DFT results

Formula	Space group	Case	Theory	Remark	Result	lab value
monoclinic Na4FeO3	Cc, #9	+2% [001] uniaxial strain, lateral dimensions fixed	DFT (r2SCAN)	-	largest spin moment on one atom 3.497 μB; energy relative to the unstrained cell 1.470 meV/atom; uniaxial stress, positive in tension 1.442 GPa	-
tetragonal ordered K0.5Na1.5CrF6	P-4m2, #115	-	DFT (r2SCAN)	-	largest spin moment on one atom 1.950 μB	-
tetragonal PbVO3	-	AFM stacking of FM (001) layers	DFT-LDA	-	largest spin moment on one atom 1.039 μB	-
monoclinic MnNiAs2O6	C2/c, #15	-	PBE+U	-	largest spin moment on one atom 3.280 μB	-
hexagonal TaMoMn4	P63/mmc, #194	-	DFT (PBE)	-	largest spin moment on one atom 0.460 μB	-
O3-type NaRuO2	-	-4.5% strain applied along the [0001] axis	RPBE	-	largest spin moment on one atom 0.790 μB	-
VCl3	-	sheet	revTPSS	not the ground state	largest spin moment on one atom 1.798 μB	-
orthorhombic Ta2VMn3Ga3	Ima2, #46	-	DFT (PBE)	-	largest spin moment on one atom 2.410 μB	-
tetragonal KTi2TaO6	P4mm, #99	lattice parameters set to KSc2TaO6 values	HSEsol	-	largest spin moment on one atom 1.200 μB	-
Bi5FeTi3O15	Cm	-	DFT (r2SCAN)	-	largest spin moment on one atom 4.160 μB	-
Mn2SiO4	Fd-3m	on the lattice of Co2SiO4	AM05	-	largest spin moment on one atom 4.150 μB	unstrained Mn2SiO4 (orthorhombic, Pnma): ordered moment 5 μB (for Mn, 4.2 K)
orthorhombic FePb2TaO6	Pmma, #51	-	DFT-LDA	not the ground state	largest spin moment on one atom 3.565 μB	FePb2TaO6 (alloy, R3m): ordered moment 3.08 μB (for Fe, 10 K, neutron powder diffraction)
orthorhombic PtCr2O4	Imma, #74	-	PBE+U	-	largest spin moment on one atom 3.710 μB	-
CuF2	-	sheet, lattice parameters set to AgF2 values	DFT (PBEsol)	-	largest spin moment on one atom 0.654 μB	-
orthorhombic RbCeOSe	Pmm2, #25	biaxial ε∥ = +3.6%, (001) plane	HSEsol	-	largest spin moment on one atom 0.886 μB	-
Gd3Fe11B4	P6/mmm	-	PBE+U	-	largest spin moment on one atom 7.060 μB	-